Simulation summary

1. C14 YOs2 in P6_3/mmc, no. 194: SCAN spin moment of Os 0.00 μB
2. Ti2GaN MAX phase: HSEsol formation energy -1.39 eV/atom
3. CoGa2O4 in Imma: PBE+U electronic permittivity 4.68
4. La4Ni3O10 in Cmce, no. 64: BEEF-vdW lattice constant a 5.455 Å, lattice constant b 28.100 Å, lattice constant c 5.573 Å; vs experiment: a = 5.413, b = 27.96, c = 5.462 Å (diffraction, on the paper's own axes)
5. Sr-åkermanite (Sr2MgSi2O7) in P-42_1m, no. 113: vdW-DF3-opt2 formation energy -3.17 eV/atom; vs experiment: formation enthalpy = -921.74 kcal/mol (298 K)
6. Cs2SnP2Se6 in P21/c: r2SCAN volume 34.7 Å³/atom; vs experiment: volume = 32.97 Å³/atom (293 K, diffraction)
7. CaWO4 in I4_1/a, no. 88: r²SCANh bulk modulus 86 GPa; vs experiment: bulk modulus = 78 GPa
8. CaCu5-type LaNi5: PBEsol lattice constant a 4.916 Å, lattice constant c 3.920 Å; vs experiment: a = 5.013, c = 3.984 Å
9. C15 ZrCo2: r²SCAN+D3 formation energy -0.23 eV/atom; vs experiment: formation enthalpy = -107 kJ/mol (298 K, direct synthesis calorimetry)
10. B1 CsH: r²SCAN+D3 elastic constant C33 26.9 GPa, elastic constant C44 4.5 GPa, elastic constant C66 4.5 GPa
11. EuO in Fm-3m, no. 225: vdW-DF-cx elastic constant C33 239 GPa, elastic constant C44 56.2 GPa, elastic constant C66 56.2 GPa; vs experiment: C44 = 54.2 GPa (single crystal, 78 K, ultrasonic velocities)
12. rock-salt EuSe in Fm-3m: BLYP TO phonon at Γ 114 cm⁻¹; vs experiment: zone-centre TO phonon = 127.8 cm⁻¹ (cubic, 300 K, IR measurement)